nitrogen (C2/m) by r2SCAN+D3(BJ) => mean electron mass 1.91 m_e
Al₃As₂Se (P-3m1) by MS-B86bl => volume 19 Å³/atom
dicobalt boride (I4/mcm) by SOGGA11 => volume 9 Å³/atom; vs measured: volume = 8.85 Å³/atom (diffraction)
ZnBi2Te (R3m) by PBEsol+D3 => energy of formation -0.1 eV/atom
Nb₆FeRu (Pm-3) by PET-OMat-S (machine-learned potential) => lowest optical phonon at the zone centre (negative if imaginary) 123.8 cm⁻¹
wolframite indium niobate, (001)-plane biaxial strain: -1% by DFT (r2SCAN) => mean electron mass 1.21 m_e
Ag₂CuSbS₄ (I-42m) by DFT-PBEsol => computed band gap 0.0 eV
Ge₃PbC₄ (Pm) by GFN1-xTB (tight binding) => volume 15 Å³/atom
CsHgAs₃O₆ (R3) by DFT (LDA) => mean electron mass 1.00 m_e
C₂H₁₂B₂N₂ (P2₁/c) by r2SCAN+rVV10 => lattice constant a 4.497 Å, lattice constant b 6.696 Å, lattice constant c 9.608 Å, density 1.110 g/cm³, mean distance to the nearest neighbour 1.113 Å, β of the conventional cell 117.6 °; vs measured: a = 4.576, b = 6.811 Å (single crystal, 100 K, single-crystal diffraction, on the paper's own axes)
AgAuGeO₂ (C2/c) by SevenNet-0 (machine-learned potential) (remark: doubtful: it relaxed to a cell whose proportions differ from the given one's by over 8%) => lowest optical phonon at the zone centre (negative if imaginary) -26.40 cm⁻¹
Gd₂Co₂B₃C (P1), under 6 GPa by HSEsol => computed band gap 0.0 eV